Computed values

We ran r²SCAN on monoclinic In2O3 [C2/m, monoclinic] and found that its mean atomic volume is 13.3 Å³ per atom. In experiments on In2O3 (R-3c), the volume is 12.61 Å³/atom (diffraction). When orthorhombic Al4BSb5 [Imm2, orthorhombic] is calculated with SevenNet-0 (machine-learned potential), the mean atomic volume is 27.4 Å³ per atom. When tetragonal Sc2Sr3S6 [I4/mmm, tetragonal] is calculated with PBEsol, the mean atomic volume is 24.8 Å³ per atom. When monoclinic ordered GeAs0.5P0.5 [Cm, monoclinic] is calculated with PET-OMAD-S+D3(BJ) (machine-learned potential), the mean atomic volume is 19.9 Å³ per atom.